C4H8ClLiO2 (P212121): theory against experiment

Volume: calculated: r2SCAN+rVV10 9.39 Å³/atom | measured: 9.82 Å³/atom (100 K, diffraction); 9.84 Å³/atom (120 K, diffraction)